DFT results

Task: estimate the DFT (PBEsol) result for cubic FeIr3 (Pm-3m, no. 221) (uniaxial strain ε = +0.8% along [001]).
Answer: computed band gap E_g 0.00 eV

As measured, TaSe2 (R3m) at ambient pressure has a band gap of 0 eV (a metal, no gap).
Task: estimate the HISS result for 3R-TaSe2 (pressurized to 2 GPa).
Answer: computed band gap E_g 0.00 eV

Q: What does HSE06 hybrid DFT give for rhombohedral In3Ga4P4As3 (R3m, no. 160)?
A: The computed band gap E_g is 0.94 eV.

Q: What does HSE06 hybrid DFT give for monoclinic Mg2Pb5S5Se2 (Cm, no. 8) (uniaxial strain ε = -3% along [010])?
A: The computed band gap E_g is 0.82 eV.

Task: estimate the r2SCAN meta-GGA result for rhombohedral Ni3Te4 (R-3m, no. 166) (pressurized to 20 GPa).
Answer: computed band gap E_g 0.00 eV

Task: estimate the HSE06+D3(BJ) result for trigonal Nb3TeI7 (P3m1, no. 156).
Answer: computed band gap E_g 1.20 eV

Task: estimate the rev-vdW-DF2 result for monoclinic Ca2Pd6Ga (C2/m, no. 12) (uniaxial strain ε = +2% along [100]).
Answer: computed band gap E_g 0.00 eV

Q: What does HSE06 hybrid DFT give for monoclinic BaPb2O3 (C2/c, no. 15) (pressurized to 2 GPa)?
A: The computed band gap E_g is 2.50 eV.